HgZn6Se7 (#160)
functional: HSE06
computed Eg: 1.32 eV

ordered PbSe0.6Te0.4 (#12), at 1.5 GPa
functional: HSE06
computed Eg: 0.84 eV

InGaS3 (#169), -3% axial strain in the [0001] direction
functional: HSE06
computed Eg: 3.27 eV
lab value: unstrained InGaS3 (P61): band gap 2.73 eV (imaging spectroscopic ellipsometry)

HfTi7N8O4 (#44)
functional: PBEsol
computed Eg: 0.61 eV

NbHfSTe3 (#156)
functional: HSE06
computed Eg: 0.00 eV

In3Ga3Se4Te2, sheet
functional: PBE0@PBE
computed Eg: 2.64 eV

LaTeO (#64)
functional: AM05
computed Eg: 0.00 eV

Ca2LaLuCu2Se6 (#6)
functional: HSE06
computed Eg: 1.42 eV

NaCuSe (#67), +1% isotropic strain within the (001) plane
functional: HSE06
computed Eg: 2.87 eV

Re3S2Se2Te2 (#156)
functional: HSE06+D3(BJ)
computed Eg: 0.00 eV

Rb3K2AuSb2 (R-3m)
functional: HSE06
computed Eg: 1.39 eV

HfFeRhTl (#216)
functional: LDA (VWN)
computed Eg: 0.00 eV

AgCuZn4 (#12), -1.5% isotropic strain within the (100) plane
functional: HSE06
remark: doubtful: it relaxed to a cell whose proportions differ from the given one's by over 8%
computed Eg: 0.00 eV

ordered GaAs0.2Sb0.8 (#82)
functional: GW (G0W0@r²SCAN)
computed Eg: 0.97 eV
lab value: GaAs0.2Sb0.8 (alloy, F-43m): band gap 0.68 eV (polycrystal, 300 K, optical)

In3Al3Se2Te4 (#8), +1% isotropic strain within the (001) plane
functional: r²SCAN+D3(BJ)
computed Eg: 1.54 eV

Lu3CuO6 (#2), +3% axial strain in the [010] direction
functional: MS0
computed Eg: 0.87 eV

Ca2Ag2ZrSe4S (#8)
functional: BLYP
computed Eg: 0.31 eV

ZnSnSCl2 (#63)
functional: HSE06
computed Eg: 3.10 eV

1T-niobium ditelluride, uniaxial strain ∥ [11-20]: -2.4%, transverse dimensions constant
functional: HISS
computed Eg: 0.00 eV
lab value: unstrained NbTe2 (C2/m): band gap 0 eV (a metal, no gap)

WRu2Ni3Al4 (#99), +3% axial strain in the [110] direction
functional: PBEsol
computed Eg: 0.00 eV

Pb2MgSeTe2 (#139), at the lattice parameters of Pb2CdSeTe2
functional: HSE06
computed Eg: 1.18 eV

thoreaulite (Ta2SnO6), at 5 GPa
functional: WC
computed Eg: 2.11 eV

C36H30S6 (#2)
functional: HSE06+D3
computed Eg: 1.80 eV

CuPt-ordered InAs0.5Sb0.5, at 2 GPa
functional: LDA
computed Eg: 0.00 eV
lab value: InAs0.5Sb0.5 (alloy, zinc blende, F-43m): band gap 0.11 eV (film, 5 K, magneto-infrared transmission)

HfZr2PtAu2Al3 (Amm2)
functional: PBEsol
computed Eg: 0.00 eV

lead zirconate (#38), shear strain of +3% between the [100] and [010] directions
functional: HSE06
computed Eg: 3.66 eV

Ag2SiO3 (P212121), +1.6% uniaxial strain along [010]
functional: vdW-DF-cx
computed Eg: 0.74 eV

Mg2Sc2Pt3 (#166), -1.5% isotropic strain within the (0001) plane
functional: PBEsol
computed Eg: 0.00 eV

C4N5S3 (#2), +2% isotropic strain within the (100) plane
functional: HSE06+D3(BJ)
computed Eg: 0.00 eV

MoW5Ir4Ni2 (#8)
functional: r2SCAN
computed Eg: 0.00 eV

Sr2ScNbO6 (I4/m), on the lattice of Sr2FeNbO6
functional: PBEsol
computed Eg: 3.17 eV

NaAg2GeSi (#107), at the lattice parameters of SrAg2GeSi
functional: PBEsol+SOC
computed Eg: 0.00 eV